ordered Sc0.6Al0.2Ga0.2N (space group Cm) by GGA-PBEsol => formation energy -1.50 eV per atom
ZrNi2 (space group Fd-3m) by GGA-PBEsol => density 8.537 g/cm³, mean distance to the nearest neighbour 2.570 Å, lattice constant a 6.873 Å, mean distance from the Zr site to its 16 nearest neighbours 2.881 Å; vs observed: a = 6.915 Å (C15)
matlockite (PbFCl) (space group P4/nmm), -3% uniaxial strain along [001] by LDA => computed smallest direct gap 3.264 eV; vs observed: unstrained PbFCl (P4/nmm): band gap 5.2 eV (single crystal, reflection spectroscopy)
ordered TiS0.5TeSe0.5, sheet, +1% biaxial strain in its plane by revPBE => work function 4.88 eV
L10 NiFe by r²SCAN => volume 11.2 Å³ per atom; vs observed: volume 11.49 Å³/atom (diffraction)
Mg4As2O9 (space group P-3), P-3 order with 67% unlike pairs by HSE06+D3(BJ)-ATM (remark: doubtful: it includes the strain energy of another functional's geometry) => energy relative to the P-3c1 order with 50% unlike pairs 69.73 meV/atom
ordered Ba0.5Ca0.5CuSe2 (space group P4/mmm) by GGA-PBE => density 4.989 g/cm³, mean distance to the nearest neighbour 2.662 Å, lattice constant a 4.925 Å, lattice constant c 8.513 Å, mean distance from the Ba site to its 8 nearest neighbours 3.376 Å
HgLiC12 (space group P6/mmm), on the lattice of LiZnC12 by GGA-PBEsol => density of states within about 0.4 eV of the Fermi level 0.132 states/eV per atom
ordered Sc0.5In0.25Al0.25N (space group P2/m), -1% biaxial strain in the (010) plane by PET-OMAD-S (machine-learned potential) => energy relative to the unstrained cell 3.013 meV/atom, mean in-plane stress, positive in tension -4.482 GPa
Mn2Fe2PdNi3 (space group P4mm), +1.5% uniaxial strain along [001], other dimensions held by GGA-PBEsol => density of states within about 0.2 eV of the Fermi level 0.776 states/eV per atom, spin polarisation near the Fermi level -42.20 %, largest spin moment on one atom 3.464 μB, energy relative to the unstrained cell 1.972 meV/atom, uniaxial stress, positive in tension 3.685 GPa
R-Nb2O5 (space group C2/m), -2% biaxial strain in the (001) plane by GGA-PBE (remark: doubtful: the pseudopotential, basis or grid may have caused an error) => lattice constant a 12.64 Å, lattice constant b 3.758 Å, lattice constant c 4.112 Å, density 4.519 g/cm³, mean distance to the nearest neighbour 1.830 Å, shortest distance from Nb to its first shell of neighbours 1.746 Å; vs observed: unstrained Nb2O5 (phase not stated): density 4.47 g/cm³
MoSSe (space group P-3m1), +4.5% uniaxial strain along [0001] by PBE+D3(BJ) => lattice constant a 3.207 Å, lattice constant c 12.97 Å, density 5.950 g/cm³, mean distance to the nearest neighbour 2.447 Å, shortest distance from Mo to its first shell of neighbours 2.407 Å, longest distance from Mo to its first shell of neighbours 2.526 Å
PdCo3 (space group P-3m1) by MEAM (force field) => volume 12.2 Å³ per atom
ordered BaI0.25Cl1.75 (space group Pm) by PET-OMat-S (machine-learned potential) => shear modulus (Hill average) 9.47 GPa, Young's modulus (Hill average) 25.44 GPa, Poisson's ratio (Hill average) 0.343, longitudinal speed of sound in a polycrystal 3.155 km/s, transverse speed of sound in a polycrystal 1.542 km/s, elastic Debye temperature 162.2 K
Pd5Co2Pt (space group Pm) by MACE-MPA-0 (machine-learned potential) => lowest optical phonon at the zone centre (negative if imaginary) 75.77 cm⁻¹
KIF2 (space group R-3m) by GGA-PBEsol => hole mass (harmonic mean over directions) 2.274 m_e
Sc2GaAlO6 (space group R3), +3% biaxial strain in the (0001) plane, other dimensions held by MS2 (remark: doubtful) => hole mass (harmonic mean over directions) 1.099 m_e
NaLiNb2O6 (space group R3), -2.4% uniaxial strain along [0001] by r²SCAN => electron effective mass 1.45 electron masses
TaGaO4 (space group Cmc21), -1% biaxial strain in the (010) plane by GGA-PBE => volume 12.8 Å³ per atom
rock-salt YSe, at 2 GPa by GGA-PBEsol => volume 22.5 Å³ per atom; vs observed: YSe (Fm-3m) at ambient pressure: volume 23.76 Å³/atom (diffraction)
Cd3Cu3VTi (space group P4mm), on the lattice of TiVCu3In3 by GGA-PBEsol => magnetic moment 0.10 μB per atom
SnGe2SiO8 (space group P2/m) by GGA-PBEsol => static dielectric constant 13.2
Al2Ni2CoTi (space group Amm2), at 4 GPa by r²SCAN => lattice constant a 4.035 Å, lattice constant b 4.025 Å, lattice constant c 8.910 Å, density 6.384 g/cm³, mean distance to the nearest neighbour 2.404 Å, shortest distance from Ni to its first shell of neighbours 2.379 Å
P, sheet by LDA => ionization energy 5.20 eV
ordered W0.5Mo0.5NI (space group P-6m2) by PBE+D3(BJ) => density of states within about 0.2 eV of the Fermi level 0.426 states/eV per atom
T′-CuSm2O4 by GGA-PBEsol => volume 12.6 Å³ per atom
Ag3Au (space group Pmmn) by GGA-PBEsol => lattice constant a 2.845 Å, lattice constant b 9.431 Å, lattice constant c 4.983 Å, density 12.93 g/cm³, mean distance to the nearest neighbour 2.845 Å, shortest distance from Ag to its first shell of neighbours 2.845 Å
Sb3GaSe4Te2, sheet, +6% biaxial strain in its plane by WC (remark: doubtful) => ionization energy 5.10 eV
face-centered cubic Ti by GGA-PBEsol => elastic Debye temperature 369.4 K; vs observed: Ti (α, A3, P63/mmc): Debye temperature 415 K
InYSc8N10 (space group P-1) by MACE-MPA-0 (machine-learned potential) => lowest optical phonon at the zone centre (negative if imaginary) 135.8 cm⁻¹
LiInO (space group P4/mmm) by LDA (remark: doubtful: it includes the strain energy of another functional's geometry) => formation energy -1.33 eV per atom
24R-SiC, +2.4% biaxial strain in the (0001) plane by LDA => computed smallest direct gap 2.744 eV; vs observed: unstrained SiC (3C, F-43m): smallest direct gap 6.0 eV (298 K)